rVV10 run on C₂H₃As (space group Cmc2₁, orthorhombic) finished: calculated VBM–CBM gap = 2.5 eV
PET-MAD-S 1.6 (machine-learned potential) run on PbLiSeF (space group P4/nmm, tetragonal) finished: enthalpy of formation = -1.7 eV/atom
TM run on Zr2Sn2S5Se3 (space group P3m1) (remark: doubtful: it includes the strain energy of another functional's geometry) finished: enthalpy of formation = -1.0 eV/atom
PET-MAD-S 1.6 (machine-learned potential) run on FrRbK₂Cl₄ (space group P2/m, monoclinic) finished: incompressibility = 16 GPa
DFT-LDA run on HfRuGe (space group Pnma, orthorhombic) finished: density of states within about 0.4 eV of the Fermi energy = 0.455 states/eV per atom
GW (G₀W₀@r²SCAN) run on WMo3Se8 (space group P-6m2), -3% biaxial strain in the (0001) plane finished: calculated VBM–CBM gap = 1.4 eV
PET-OMat-S+D3(BJ) (machine-learned potential) run on GaAlAs₂ (space group P4̄m2, tetragonal), strained +5.4% in shear between [100] and [001] finished: strain energy = 10.96 meV/atom, shear component of the stress tensor = 2.848 GPa
EAM (force field) run on WMo₆ (space group C2/m, monoclinic), -0.8% isotropic strain within the (001) plane finished: strain energy = 2.896 meV/atom, half-trace of the in-plane stress tensor (compression negative) = -3.697 GPa
r²SCAN+rVV10 run on PbCl2-type SnCl₂ finished: cell volume per atom = 27 Å^3/atom; vs measured: volume = 26.49 Å³/atom (diffraction)
HSE06 hybrid DFT run on LuMn6Se8 (space group Fm-3m), +2% uniaxial strain along [111] (remark: not the ground state) finished: calculated VBM–CBM gap = 0.0 eV
r2SCAN meta-GGA run on Li₃SbS₃ (space group R3̄, rhombohedral) finished: harmonic mean of the directional hole effective masses = 0.826 m_0
rigid-ion Morse (force field) run on karrooite (MgTi2O5) (space group Cmcm), -1.6% biaxial strain in the (010) plane finished: strain energy = 6.456 meV/atom, half-trace of the in-plane stress tensor (compression negative) = -5.652 GPa
r2SCAN meta-GGA run on BaZrF₆ (space group Fm3̄m, cubic), -2.25% isotropic strain within the (110) plane finished: calculated minimum direct band gap = 7.744 eV
HSE12 run on HfTiNbPb (space group P4mm, tetragonal) finished: density of states within about 0.2 eV of the Fermi energy = 0.394 states/eV per atom, Fermi velocity averaged over the Fermi surface = 5.749 10⁵ m/s, VRH shear modulus G = 59.10 GPa, polycrystalline Young's modulus (Hill) = 153.8 GPa, c11 = 190.7 GPa, c12 = 113.0 GPa
r2SCAN meta-GGA run on HfCuSn (space group Pnma) finished: R(589 nm) = 47.41 %, 589 nm refractive index = 3.442, absorption index k at 589 nm = 2.539, 193 nm refractive index = 1.579, absorption index k at 193 nm = 2.557
r2SCAN meta-GGA run on NbC (space group F4̄3m, cubic) finished: enthalpy of formation = -0.2 eV/atom; vs measured: NbC (Fm-3m): formation enthalpy = -0.7198 eV/atom (298 K)
r2SCAN meta-GGA run on ZnS (space group R3m, rhombohedral), lattice parameters set to ZnSe values finished: calculated VBM–CBM gap = 2.1 eV; vs measured: unstrained ZnS (phase not stated): band gap = 3.66 eV (300 K)
vdW-DF-cx run on Ni3Au3Sn2 (space group Pm) (remark: doubtful: it includes the strain energy of another functional's geometry) finished: enthalpy of formation = 0.0 eV/atom
DFT (PBEsol) run on CuFe₂Se₄ (space group C2/m, monoclinic) finished: mean bond length between the Cu site and its 6 nearest neighbours = 2.523 Å
DFT (PBEsol) run on TaW₂Ru (space group Fm3̄m, cubic), lattice parameters set to TaW₂Ag values finished: calculated VBM–CBM gap = 0.0 eV
PBEsol+DMFT run on V₂Cu (space group Fmmm, orthorhombic), +0.8% isotropic strain within the (001) plane finished: largest screened d-shell local moment in the paramagnetic phase = 0.238 μ_B, largest instantaneous d-shell magnetic moment = 1.908 μ_B, mass enhancement m*/m = 1.250
optB88-vdW run on GaBAs₂ (space group P4̄m2, tetragonal) finished: VRH shear modulus G = 61.59 GPa, polycrystalline Young's modulus (Hill) = 148.3 GPa, c11 = 171.4 GPa, c12 = 22.58 GPa, c13 = 51.02 GPa
WC run on CeS (space group Fm-3m) finished: incompressibility = 97 GPa; vs measured: bulk modulus = 82 GPa (static compression)
HSE06+D3(BJ) run on PdTe₂Br₆ (space group P1̄, triclinic), under 6 GPa pressure finished: CBM effective mass = 0.45 m_0